- FeCoPtNi (space group P2/m): SevenNet-l3i5 (machine-learned potential) volume per atom 12.4 A^3/atom
- AgAlSe₂ (space group No. 115), +1.5% biaxial strain in the (001) plane: DFT-r2SCAN volume per atom 24.8 A^3/atom [experiment: unstrained AgAlSe2 (I-42d): volume = 23.83 Å³/atom (diffraction)]
- 211 MAX phase Ta₂AlC, at 5 GPa: HSE12s+SOC volume per atom 13.9 A^3/atom
- Ni₅TlP (space group No. 123): DFT-HSE06 volume per atom 12.4 A^3/atom
- Ca₂ScBiSn₂O₉ (space group No. 65): DFT-PBEsol volume per atom 13.2 A^3/atom
- HfRuRhIn (space group P-43m), -1.5% biaxial strain in the (111) plane: GAM volume per atom 16.6 A^3/atom
- Ge₂ZnO₂Cl₂ (space group No. 12): r2SCAN+rVV10 volume per atom 17.3 A^3/atom
- Ba₅Hg (space group No. 12): r2SCAN+D3(BJ) volume per atom 53.3 A^3/atom
- MnRh₅Ag₂ (space group No. 139): DFT-PBEsol (remark: not the ground state) volume per atom 14.1 A^3/atom
- ScAuAg (space group P4/mmm): LAK volume per atom 19.6 A^3/atom
- IrGa (space group No. 166): DFT-r2SCAN volume per atom 14.4 A^3/atom [experiment: IrGa (Pm-3m): volume = 13.55 Å³/atom (diffraction)]
- Co₂AlCu (space group No. 99): DFT (LDA) volume per atom 11.0 A^3/atom
- Ba₃Cu₆SiGe₂ (space group No. 12), +1.5% biaxial strain in the (001) plane: DFT-r2SCAN volume per atom 22.3 A^3/atom
- Y₄As₃Bi (space group No. 65): PET-OMat-S (machine-learned potential) volume per atom 26.4 A^3/atom
- NbRh (space group No. 10): MACE-MPA-0 (machine-learned potential) volume per atom 16.1 A^3/atom [experiment: NbRh (P4/mmm): volume = 15.38 Å³/atom (diffraction)]
- HfMnCoRh (space group No. 216): DFT-r2SCAN volume per atom 14.9 A^3/atom